Compound	Symmetry	Method	Volume [Å³ per atom]	measured
Cd2HgSeTe2	Imm2	r²SCAN	33.2	-
HfZrCN	P3m1	PET-MAD-S 1.6 (machine-learned potential)	12.3	-
LaBiScAlO6	R3	MACE-MPA-0+D3(BJ) (machine-learned potential)	12.2	-
CuAu-I Ga₀.₅Al₀.₅As	-	PET-OMAD-S (machine-learned potential)	22.8	-
TiCoSi	P6̄2m	PET-OMat-S (machine-learned potential)	13.0	-
Ga₂AlAs₂N	Pm	PET-OMat-S (machine-learned potential)	18.7	-
BiSeBr	Pnma	PET-OMAD-S (machine-learned potential)	30.0	-
beta-PtI₂	-	PET-OMAD-S (machine-learned potential)	31.5	-
Ga₂AlInS₆	R3	GGA-PBEsol	18.7	-
InBAl₂P₄	Pmm2	GGA-PBEsol	18.9	-
GeBiSbTe₄	R3m	rev-vdW-DF2	31.7	-
LiNbO₃	C2/c	GGA-PBEsol	11.9	LiNbO3 (R3c): volume 10.63 Å³/atom (293 K, diffraction)
ZrCoH₃	Cmcm	GGA-PBEsol	7.6	-
ordered HgS₀.₆Te₀.₄	R3m	GGA-PBE	30.7	-
Hf3ZrO8	P-42m	MS2	11.0	-
ScY₂AlO₆	P6̄m2	MACE-MPA-0 (machine-learned potential)	13.0	-